Simulation summary

We ran TASK on Ra2SrBr6 (P-62m) and found that its calculated min. direct gap minus Eg (TASK mGGA) is 0.00 eV.
We ran at 0 K, r²SCAN on KNbSiO5 (P41) and found that its largest clamped electro-optic coefficient is 19.24 pm/V, its n³r^S in the optimum orientation is 131.0 pm/V and its largest clamped electro-optic figure of merit n³r/ε with ε along the field is 4.84 pm/V.
When ScTiPt2 (Fm-3m) (pH: 7) is calculated with a Pourbaix diagram (r²SCAN, with tabulated energies of ions and oxides), the Pourbaix decomposition energy at pH 7 and 1.23 V is 4.16 eV/atom, the fraction of non-O, non-H atoms dissolved or released as gas at pH 7 and 1.23 V is 0.0 % and the volume ratio of oxygen-containing solid products to the parent phase at pH 7 and 1.23 V is 1.8.
We ran DFT-r2SCAN on sulvanite-type Cu3TaSe4 (P-43m) (temperature: 600, doping: 20) and found that its conductivity effective mass at an electron concentration of 10²⁰ cm⁻³ and 600 K is 1.35 m_e, its n-type Fermi surface complexity factor Nv*K* at 10²⁰ cm⁻³ and 600 K is 2.6, its n-type PF_max (best axis, 600 K, τ = 10 fs) is 30.8 μW/(cm K²), its hole conductivity effective mass m*c (p = 10²⁰ cm⁻³, T = 600 K) is 1.01 m_e, its complexity factor (p-type, 10²⁰ carriers/cm³, 600 K) is 3.0 and its maximum p-type power factor along the best axis at 600 K (τ = 10 fs) is 36.4 μW/(cm K²).
When (CF4)(ClF3) (Cm) is calculated with rev-vdW-DF2, the magnetic moment is 0.00 μ_B/atom.
We ran r²SCAN, harmonic on Li2CaF4 (I4/mmm) and found that its min. optical phonon freq. at Γ (DFT-r2SCAN, neg. if imag.) is 60 1/cm, its ω_max(Γ) (r2SCAN, no LO-TO splitting) is 606 1/cm, its r2SCAN frequency of the softest cell-doubling mode (imaginary shown as negative) is 32 1/cm, its wavenumber of the largest imaginary mode at the r²SCAN level (written as negative, 0 if absent) is 0 1/cm, its highest frequency in the r²SCAN phonon dispersion is 655 1/cm and its average phonon frequency ⟨ω⟩ calculated with r2SCAN is 303 1/cm.
We ran DFT-r2SCAN on ScMg2Ga2Al5 (Cmmm) and found that its volumetric mass density is 3.48 g/cm3, its energy relative to competing phases is 65 meV atom⁻¹, its cohesive energy Ec is 3.31 eV/atom and its density of states at the Fermi energy is 0.38 per eV per atom.
We ran r²SCAN+rVV10 with independent particles and r²SCAN+rVV10's gap, where absorption reaches 1 per μm on KTlTe2 (P-6m2) (gap: own, wavelength: 2000, thickness: 500) (remark: by direct transitions alone, 1.15 eV above the indirect gap) and found that its E(α = 1 μm⁻¹) is 1.44 eV.
When BS2 (Cm) is calculated with DFT-r2SCAN, the magnetic moment is 0.00 μ_B/atom.
When TlHgBr3 (Pnma) is calculated with DFT-r2SCAN, the ε∞ is 5.04.
When Ga4SnTeSe3 (Pnma) is calculated with r²SCAN+rVV10, the volumetric mass density is 5.33 g/cm3, the energy relative to competing phases is 29 meV atom⁻¹ and the cohesive energy Ec is 3.43 eV/atom.
When CaGeI4 (P21/m) is calculated with r²SCAN, averaged at 300 K, the mean hole effective mass mh* is 2.96 m_e.
When 1T-MoS2 is calculated with r²SCAN+rVV10, the net transport spin polarization along the majority-spin direction is 0.0 %, the rms Fermi velocity is 4.46 10⁵ m/s, the smallest unscreened plasma frequency for any polarisation direction is 1.96 eV, the ρλ is 21.0 10⁻¹⁶ Ω m², the ρ0λ along the optimal transport axis is 16.0 10⁻¹⁶ Ω m² and the ρ × λ (worst-case axis) is 55.3 10⁻¹⁶ Ω m².
When ordered ZnSe0.5S0.5 (P-4m2) is calculated with DFT-r2SCAN (remark: without LO-TO splitting), the top zone-centre optical mode is 286 1/cm.
When Ni3PdN (Pm-3m) is calculated with DFT-r2SCAN, the magnetic moment is 0.37 μ_B/atom.
We ran DFT-r2SCAN on AlIrS (P213) and found that its heat of formation is -0.30 eV/atom.
We ran r²SCAN+rVV10 on LaPt (Fm-3m) and found that its heat of formation is -1.19 eV/atom. In experiments on LaPt (Cmcm), the formation enthalpy is -199 kJ/mol (298 K, high temperature calorimetry).
We ran DFT-r2SCAN on KAgY2S4 (R-3m) and found that its effective hole mass mh* along the direction of largest mass is 6.14 m_e, its energy separation to the next band at the valence band maximum is 0.00 eV and its Nv*K* (holes) is 2.6.
We ran DFT-r2SCAN on Zr3As (Pnma) and found that its magnetic moment is 0.00 μ_B/atom.
We ran DFT-r2SCAN on LaZn11 (I41/amd) and found that its cell volume per atom is 15.7 Å³/atom.
We ran optB86b-vdW on hexagonal Ge2Sb2Te5 (P-3m1) and found that its calculated band gap Eg is 0.24 eV. In experiments on it, the optical gap is 0.5 eV (hexagonal).
We ran r²SCAN+rVV10 on ThTiBr8 (Cm) and found that its magnetic moment is 0.00 μ_B/atom.
When CsLiMoO4 (Cm) is calculated with DD-r²SCANH with spin-orbit coupling, the energy by which the lowest direct gap exceeds the band gap with the DD-r2SCANH functional is 0.00 eV.
We ran DFT-r2SCAN on Li2GeO3 (Cc) and found that its heat of formation is -2.12 eV/atom.